formula  symmetry  case  functional  remark  result  observed
weissbergite (TlSbS2)  P-1  -  DFT-PBE  -  volume 29.5 Å³/atom  volume 26.66 Å³/atom (diffraction)
β-RuP₄  P1̄  -  DFT-PBEsol  -  lattice constant a 4.696 Å; lattice constant b 7.129 Å; lattice constant c 7.507 Å; cell angle α 111.22 degrees; cell angle β 90.35 degrees; cell angle γ 100.41 degrees  a = 4.713 Å (diffraction, on the paper's own axes)
GaTiCo₂  Fm3̄m  -  PET-OMATPES (a learned potential that was trained on r²SCAN), at its own relaxed structure and not DFT's  -  volume 12.2 Å³/atom  volume 12.50 Å³/atom (diffraction)
orthorhombic BeSiN₂  Pna2₁  -  OFR2  -  formation energy -1.28 eV/atom  -
NiSO4·H2O  C2/c  -  HSEsol  -  lattice constant a 6.652 Å; lattice constant b 7.683 Å; lattice constant c 7.348 Å; cell angle β 116.63 degrees  a = 6.829, b = 7.605, c = 7.463 Å (monoclinic kieserite type (alpha), single crystal, 293 K, C2/c setting, single-crystal XRD, on the paper's own axes)
hauerite (MnS₂)  Pa3̄  -  revPBE  -  calculated band gap 0.53 eV  band gap 2.0 eV (approximate value quoted from Zhou et al.)
chalcopyrite SnCdAs₂  -  -  rev-vdW-DF2  -  isotropic shear modulus 22.5 GPa; isotropic Young's modulus 58.7 GPa; isotropic Poisson's ratio 0.304; elastic constant C11 69.4 GPa; elastic constant C12 40.4 GPa; elastic constant C13 40.5 GPa  Young's modulus 75.3 GPa
orthorhombic Zn₂BaAs₂  -  r2SCAN-optimized structure  HISS  -  calculated least direct gap 0.97 eV  -
rocksalt LiBr  -  r2SCAN-optimized structure  AFQMC, under hydrostatic pressure  in a supercell of 8 atoms, carried to the infinite crystal by the RPA  bulk modulus 28 GPa  bulk modulus 23 GPa (298 K)
D022 Pt₃V  -  -  RPBE  -  volume 15.3 Å³/atom  volume 14.58 Å³/atom (diffraction)
double perovskite WMgBa₂O₆  -  -  PBE+D3  without LO-TO splitting  highest zone-center phonon 795 cm-1  highest zone-centre phonon 812 cm⁻¹ (powder, Raman)
AgTe  Pnma  at the r2SCAN+rVV10 geometry  r²SCANh  -  calculated least direct gap 0.96 eV  band gap 0.73 eV (orthorhombic)